First-principles data

crystal	symmetry	case	measured	functional	remark	result
tetragonal FeCo4In5	P4/mmm, #123	-0.8% uniaxial strain along [110]	-	PBEsol	-	density of states within about 0.2 eV of the Fermi level 0.835 states/eV per atom; spin polarisation near the Fermi level -11.48 %; largest spin moment on one atom 2.224 μB; energy relative to the unstrained cell 0.373 meV/atom; uniaxial stress, positive in tension -1.038 GPa
Ti2Ir3Ni2Al3	P4mm	-	-	LDA	-	density of states within about 0.2 eV of the Fermi level 0.691 states/eV per atom
cubic BaBiO3	Pm-3m, #221	at 4 GPa	-	HSE12s	-	density of states within about 0.2 eV of the Fermi level 0.117 states/eV per atom
L12 PtNi3	Pm-3m, #221	+1% biaxial strain in the (111) plane	-	WC	-	density of states within about 0.2 eV of the Fermi level 1.622 states/eV per atom; mean Fermi velocity 2.538 10⁵ m/s; spin polarisation near the Fermi level -62.34 %; largest spin moment on one atom 0.719 μB; magnetocrystalline anisotropy (positive for an easy axis) 0.063 meV/atom; magnetocrystalline anisotropy per volume (positive for an easy axis) 0.854 MJ/m³
rhombohedral Hf3CrN4	R-3m, #166	-	-	WC	-	density of states within about 0.2 eV of the Fermi level 0.263 states/eV per atom; spin polarisation near the Fermi level -22.60 %; largest spin moment on one atom 1.997 μB
tetragonal BaAu4Bi4	I4/m, #87	-	-	LDA	doubtful	density of states within about 0.2 eV of the Fermi level 0.378 states/eV per atom
wilkmanite (Ni3Se4)	-	-	-	SG4	-	density of states within about 0.2 eV of the Fermi level 0.581 states/eV per atom
orthorhombic Fe3PtPd4	Pmmm, #47	-	-	SCAN	-	density of states within about 0.2 eV of the Fermi level 0.635 states/eV per atom; spin polarisation near the Fermi level -57.99 %; largest spin moment on one atom 3.339 μB
tetragonal TiRu2Ni	P4/mmm, #123	-	-	WC	-	density of states within about 0.2 eV of the Fermi level 1.000 states/eV per atom; mean Fermi velocity 3.863 10⁵ m/s
trigonal Mo2CrTaN4	P-3m1, #164	on the lattice of Mo2CrRuN4	-	r²SCAN	-	density of states within about 0.2 eV of the Fermi level 0.436 states/eV per atom; shear modulus (Hill average) 237.6 GPa; Young's modulus (Hill average) 595.3 GPa; elastic constant C11 659.4 GPa; elastic constant C12 249.8 GPa; elastic constant C13 236.9 GPa
tetragonal PdIn2F5	P4/mmm, #123	-1% biaxial strain in the (001) plane	-	LAK	-	density of states within about 0.2 eV of the Fermi level 0.074 states/eV per atom
tetragonal KNaLiNiO2	I-4m2, #119	-	-	AM05	-	density of states within about 0.2 eV of the Fermi level 0.751 states/eV per atom; spin polarisation near the Fermi level -100 %; largest spin moment on one atom 0.737 μB
L12 Fe3Ga	Pm-3m, #221	-	Fe3Ga (Fm-3m): ordered moment 1.7 μB (for Fe)	MN15-L	-	density of states within about 0.2 eV of the Fermi level 0.611 states/eV per atom; mean Fermi velocity 3.552 10⁵ m/s; spin polarisation near the Fermi level -49.13 %; largest spin moment on one atom 2.739 μB
hexagonal LaCuGe	P-6m2, #187	-	-	r²SCAN	-	density of states within about 0.2 eV of the Fermi level 0.549 states/eV per atom; mean Fermi velocity 2.506 10⁵ m/s
monoclinic In4AlN3As2	Cm, #8	+2% uniaxial strain along [010]	-	r²SCAN+D3(BJ)	-	density of states within about 0.2 eV of the Fermi level 0.051 states/eV per atom
tetragonal CaRuCuSi2	I-4m2, #119	-1.5% biaxial strain in the (001) plane	-	r²SCAN	-	density of states within about 0.2 eV of the Fermi level 0.517 states/eV per atom; mean in-plane stress, positive in tension -2.468 GPa
HfNb2MoC4	C2/m	-	-	MS-PBEl	-	density of states within about 0.2 eV of the Fermi level 0.410 states/eV per atom
3R-TaSe2	-	at 6 GPa	-	r²SCAN+D3(BJ)	-	density of states within about 0.2 eV of the Fermi level 0.728 states/eV per atom; mean Fermi velocity 3.047 10⁵ m/s
hexagonal Mn3Sn	P63/mmc, #194	-	ordered moment 3 μB (hexagonal, AB-stacked breathing kagome, for Mn, neutron diffraction)	HSE03	-	density of states within about 0.2 eV of the Fermi level 0.537 states/eV per atom; spin polarisation near the Fermi level -61.15 %; largest spin moment on one atom 4.293 μB
cubic NiZn7	Fm-3m, #225	-	-	LDA	-	density of states within about 0.2 eV of the Fermi level 0.271 states/eV per atom
cubic HfCo2Sn	Fm-3m, #225	on the lattice of TiCo2Sn	-	LDA	-	density of states within about 0.2 eV of the Fermi level 1.023 states/eV per atom; mean Fermi velocity 2.184 10⁵ m/s; spin polarisation near the Fermi level -25.62 %; largest spin moment on one atom 0.316 μB
tetragonal TiTa2Mo	P4/mmm, #123	-	-	WC	-	density of states within about 0.2 eV of the Fermi level 1.395 states/eV per atom; mean Fermi velocity 3.788 10⁵ m/s
tetragonal LaIr2Al2	I4/mmm, #139	-	-	rev-vdW-DF2	-	density of states within about 0.2 eV of the Fermi level 0.512 states/eV per atom
orthorhombic LiGa3	Cmmm, #65	on the lattice of ZnGa3	-	AM05	-	density of states within about 0.2 eV of the Fermi level 0.337 states/eV per atom; mean Fermi velocity 11.61 10⁵ m/s
Ge2TeSe6	P-31m	-	-	r²SCAN+D3(BJ)	-	density of states within about 0.2 eV of the Fermi level 0.114 states/eV per atom
tetragonal Fe4IrRhSi2	P-4m2, #115	-	-	TM	-	density of states within about 0.2 eV of the Fermi level 0.372 states/eV per atom; spin polarisation near the Fermi level 26.33 %; largest spin moment on one atom 2.842 μB
Ru4IrCoSi2	P-4m2	on the lattice of Fe4IrCoSi2	-	LDA	-	density of states within about 0.2 eV of the Fermi level 1.504 states/eV per atom; spin polarisation near the Fermi level -27.60 %; largest spin moment on one atom 0.967 μB
tetragonal Sr2Pt4Si3	I-4m2, #119	-	-	LAK	-	density of states within about 0.2 eV of the Fermi level 0.541 states/eV per atom
tetragonal V4CrMn3	P4/mmm, #123	-	-	BEEF-vdW	-	density of states within about 0.2 eV of the Fermi level 0.653 states/eV per atom
monoclinic Ba4PtPd	C2/m, #12	-	-	BEEF-vdW	-	density of states within about 0.2 eV of the Fermi level 0.500 states/eV per atom
tetragonal Cd2ScPd3	P4/mmm, #123	on the lattice of Mg2ScPd3	-	vdW-DF-C09	-	density of states within about 0.2 eV of the Fermi level 0.392 states/eV per atom
monoclinic Au2Cu3	C2/m, #12	-	-	PBEsol	-	density of states within about 0.2 eV of the Fermi level 0.294 states/eV per atom; energy relative to the R-3m structure -75.95 meV/atom